DFT results

crystal & space group & case & experimental value & functional & remark & result \\
\hline
HfSSe & P3m1 & - & - & HSEsol & - & computed E$_{g}$^dir 2.307 eV \\
tetragonal perovskite monostrontium ruthenate & I4/mcm & biaxially strained by +1.5% in the (110) plane & unstrained SrRuO3 (Pnma): band gap 0 eV (a metal, no gap) & LDA (VWN) & - & computed bandgap energy 0.00 eV \\
Cd$_{3}$S$_{2}$Se & P3m1 & biaxially strained by -2% in the (0001) plane & - & Stillinger-Weber (force field) & - & ΔE vs. the undeformed cell 8.602 meV atom⁻¹; mean in-plane stress (negative in compression) -2.744 GPa \\
VHI & P63/mmc & - & - & LDA & - & volume 21.5 Å³ per atom \\
TaPb$_{2}$LaO$_{6}$ & R$\bar{3}$ & ordered, space group R$\bar{3}$, 64% unlike pairs & - & PBEsol & - & ΔE$_{f}$ -2.32 eV atom⁻¹ \\
Zr$_{2}$HfSr$_{3}$O$_{9}$ & Cmmm & - & - & PBEsol & - & ΔE$_{f}$ -3.40 eV atom⁻¹ \\
Cu$_{3}$AgNi$_{2}$ & Pm & - & - & PET-OMat-S (machine-learned potential) & - & bulk modulus K 149 GPa \\
AgScS$_{2}$ & R3m & sheared by +3% between the [0001] and [11$\bar{2}$0] axes & - & PBEsol & - & computed bandgap energy 0.95 eV \\
Ti$_{2}$Li$_{3}$SbO$_{6}$ & C2/m & - & - & MACE-MPA-0 (machine-learned potential) & doubtful: it relaxed to a cell whose proportions differ from the given one's by over 8% & modulus of rigidity (Hill average) 37.99 GPa; modulus of elasticity (Hill average) 102.8 GPa; Poisson's ratio (Voigt–Reuss–Hill average) 0.353; polycrystalline longitudinal sound velocity 6.106 km s⁻¹; aggregate shear-wave velocity V$_{S}$ 2.910 km s⁻¹; Debye temperature Θ$_{D}$ from the average sound velocity 447.7 K \\
Ta$_{2}$HfGe$_{6}$ & C222 & biaxially strained by -2% in the (100) plane & - & PET-MAD-S 1.6 (machine-learned potential) & - & ΔE vs. the undeformed cell 15.35 meV atom⁻¹; mean in-plane stress (negative in compression) -7.806 GPa \\
Pb$_{2}$NaCsBr$_{6}$ & P4/mmm & in the CsNaPb$_{2}$I$_{6}$ lattice & - & PBE & - & hole eff. mass (directional harmonic avg.) 0.249 m_e \\
Zn7S3Se2Te2 & Imm2 & - & - & SevenNet-l3i5 (machine-learned potential) & - & lowest ω$_{opt}$(Γ) (< 0 if imaginary) 33.67 cm^-1 \\
TiTaC & P3m1 & - & - & PET-OMat-S (machine-learned potential) & - & volume 13.5 Å³ per atom \\
Zn2In3AlO8 & R-3m & - & - & SevenNet-0 (machine-learned potential) & - & single-crystal elastic constant C44 51.90 GPa; Poisson's ratio (Voigt–Reuss–Hill average) 0.330; polycrystalline longitudinal sound velocity 6.035 km s⁻¹; aggregate shear-wave velocity V$_{S}$ 3.037 km s⁻¹; Debye temperature Θ$_{D}$ from the average sound velocity 438.0 K \\
MoGeSi & P4/mmm & biaxially strained by +1.5% in the (001) plane & - & PBE & - & DOS near E$_{F}$ (about ±0.2 eV) 0.147 states/eV per atom; ΔE vs. the undeformed cell 7.816 meV atom⁻¹; mean in-plane stress (negative in compression) 5.814 GPa \\
ordered W$_{0.5}$Mo$_{0.5}$S$_{2}$ & - & two-dimensional crystal, uniaxial strain of +1.5% in the sheet plane, transverse to the shortest primitive vector & - & Stillinger-Weber (force field) & - & ΔE vs. the undeformed cell 2.145 meV atom⁻¹; uniaxial membrane stress (negative in compression) 1.611 N/m \\
ordered CsCl$_{0.5}$Br$_{0.5}$ & P4/mmm & biaxially strained by +1.5% in the (001) plane & - & PBEsol+D3(BJ) & - & volume 34.7 Å³ per atom \\
AlTiBi$_{2}$O$_{6}$ & P4/mmm & - & - & PBEsol & - & volume 11.4 Å³ per atom \\
ordered CdS$_{0.75}$Se$_{0.25}$ & Cm & - & - & PBE & - & smallest first-neighbour distance of selenium 2.651 Å; longest Se–X distance (X = first-shell neighbor) 2.670 Å \\
LuEuCl$_{6}$ & P$\bar{6}$ & - & - & PBEsol & - & cell length a 7.332 Å; unit-cell parameter c 3.982 Å; density ρ 4.834 g/cm^3; average nearest-neighbor distance 2.769 Å \\
RuZrCa$_{2}$O$_{6}$ & P4/mmm & - & - & r2SCAN+rVV10 & - & net magnetic moment μ 0.21 μB per atom \\
PtW$_{2}$ & Fm$\bar{3}$m & - & - & r2SCAN+rVV10 & - & ΔE$_{f}$ 0.95 eV atom⁻¹ \\
BaTiF$_{6}$ (barium fluorotitanate) & P2/m & - & - & HSE06 & - & computed E$_{g}$^dir 2.904 eV \\
alpha-trisilicon tetranitride & P31c & - & optical gap 5.6 eV (powder, diffuse reflectance edge) & HSE06@PBE & - & computed bandgap energy 6.13 eV \\
KBiTi2O6 & Fm-3m & at 6 GPa & - & r²SCAN & - & conduction-band effective mass 0.30 m_e \\
PtCs$_{2}$C$_{2}$ & P$\bar{3}$m1 & - & - & PBE & - & computed E$_{g}$^dir 1.280 eV \\
cubic Rh$_{2}$CuO$_{4}$ & - & at 3 GPa & - & PBEsol & - & net magnetic moment μ 0.11 μB per atom \\
Al$_{2}$InAs$_{2}$Sb & Imm2 & -3% axial strain in the [001] direction & - & PBEsol & - & hole eff. mass (directional harmonic avg.) 0.128 m_e \\
BaCaYPO6 & F-43m & - & - & PBEsol & - & conduction-band effective mass 0.91 m_e \\
ordered W$_{0.5}$Mo$_{0.5}$N & Pmm2 & - & - & PBEsol & - & lowest ω$_{opt}$(Γ) (< 0 if imaginary) 108.8 cm^-1 \\
B$_{2}$AsSb & R3m & -1% axial strain in the [0001] direction & - & PBEsol & - & ΔE vs. the undeformed cell 1.422 meV atom⁻¹; stress along the uniaxial loading direction (positive for tension) -2.795 GPa \\
ordered W$_{0.25}$Mo$_{0.75}$O$_{3}$ & - & two-dimensional crystal & - & HSEsol & doubtful & electron affinity 8.02 eV \\